Task: estimate the SevenNet-l3i5 (machine-learned potential) result for cubic Co2FeSi (Fm-3m, cubic).
Answer: atomic volume 11 Å3/atom

Q: What does PET-OMAD-S+D3(BJ) (machine-learned potential) give for rhombohedral NaLiNb2O6 (R3, rhombohedral) (ε_biax = -1.6% in the (11-20) plane)?
A: The strain-induced change in total energy is 4.286 meV per atom and the average in-plane stress (σxx + σyy)/2 (tensile > 0) is -3.957 GPa.

Q: What does DFT-PBEsol give for trigonal Ti2HfCN2 (P3m1, trigonal)?
A: The atomic volume is 10 Å3/atom.

Task: estimate the GLLB-SC result for rutile GeO2 (P42/mnm) (+1.6% uniaxial strain along [100], other dimensions held).
Answer: electron band mass 0.25 m_e

Task: estimate the DFT-r2SCAN result for orthorhombic HfO2 (Pbca, orthorhombic).
Answer: computed direct band gap 4.559 eV
When HfO2 (monoclinic, P21/c) is measured, the smallest direct gap is 5.61 eV (powder, 300 K, diffuse reflectance).

Q: What does r2SCAN+rVV10 give for trigonal TaWS2Se2 (P3m1, trigonal) (ε_biax = -1.5% in the (0001) plane) (remark: doubtful: the average over energy may be far from the value at the Fermi level itself, and can even change the other way)?
A: The D(E) averaged from about 0.2 eV below to about 0.2 eV above EF is 0.413 states/eV per atom.

Task: estimate the RPBE result for trigonal WNbAl10 (P312, trigonal) (remark: doubtful).
Answer: D(E) averaged from about 0.4 eV below to about 0.4 eV above EF 0.293 states/eV per atom

Q: What does r2SCAN+D3(BJ) give for wurtzite ZnTe?
A: The computed direct band gap is 1.667 eV.
In experiments on ZnTe (P63mc), the band gap is 2.3 eV (nanostructure, micro-photoluminescence of single nanowires at room temperature).

Q: What does DFT-HSE06 give for orthorhombic TiGe2O6 (C222, orthorhombic) (P = 7.5 GPa)?
A: The computed direct band gap is 6.153 eV.

Task: estimate the LAK result for monoclinic GaAl2N2As (P21, monoclinic).
Answer: computed Eg 2.9 eV

Task: estimate the DFT-PBE result for orthorhombic NbMoO5 (Amm2, orthorhombic).
Answer: atomic volume 14 Å3/atom

Task: estimate the PET-OMat-S (machine-learned potential) result for monoclinic W2MoSi6 (C2/m, monoclinic) (-1.5% uniaxial strain parallel to [100]).
Answer: atomic volume 14 Å3/atom

Task: estimate the Stillinger-Weber (force field) result for orthorhombic CdHgSSe (Pmm2, orthorhombic).
Answer: atomic volume 26 Å3/atom

Q: What does DFT-PBE give for a freestanding sheet of HfZrS4?
A: The frequency of the lowest Γ-point optical mode (negative values denote imaginary frequencies) is 51.62 cm^-1.

Task: estimate the PET-OMAD-S (machine-learned potential) result for orthorhombic In2Ga2AlSb5 (C2221, orthorhombic).
Answer: atomic volume 31 Å3/atom

Task: estimate the DFT-PBEsol result for ScInN2 (P3m1).
Answer: enthalpy of formation -0.9 eV/atom

Q: What does PBE+D3 give for a freestanding sheet of MgCdCl4?
A: The computed Eg is 4.4 eV.

Q: What does DFT-PBEsol give for cubic Ba2ZrMoO6 (Fm-3m, cubic) (-1.2% uniaxial strain parallel to [111])?
A: The net spin moment is 0.1 Bohr magnetons per atom.

Q: What does SevenNet-l3i5 (machine-learned potential) give for KFeCr2O8 (C2/m) (+2% biaxial strain in the (001) plane)?
A: The atomic volume is 17 Å3/atom.

Q: What does DFT-PBE give for rutile RuO2?
A: The a-axis lattice constant is 4.523 Å, the unit-cell edge length c is 3.119 Å, the density is 6.925 g/cm^3 and the average distance from each atom to its closest neighbor is 1.955 Å.
In experiments on RuO2 (P42/mnm), a = 4.519, c = 3.116 Å (tetragonal, TiO2 type) and the density is 6.97 g/cm³ (tetragonal, relative density).

Q: What does DFT-r2SCAN give for orthorhombic PbBiFeTiO6 (Imm2, orthorhombic) (ε_biax = -0.5% in the (100) plane)?
A: The atomic volume is 13 Å3/atom.

Q: What does SevenNet-0 (machine-learned potential) give for monoclinic Ti2V2WMo (C2/m, monoclinic)?
A: The enthalpy of formation is -0.1 eV/atom.

Task: estimate the DFT-PBEsol result for monoclinic Pb6S5Se (C2/m, monoclinic) (under biaxial strain of +3% in the (100) plane, other dimensions fixed).
Answer: average distance from each atom to its closest neighbor 2.993 Å, minimum first-shell distance around S 2.972 Å and maximum first-shell bond length around sulfur 3.058 Å

Q: What does DFT-PBEsol give for tetragonal Ga2AlSb3 (I-4m2, tetragonal)?
A: The polycrystalline transverse sound velocity is 2.444 km s⁻¹ and the Debye temperature ΘD from the average sound velocity is 263.9 K.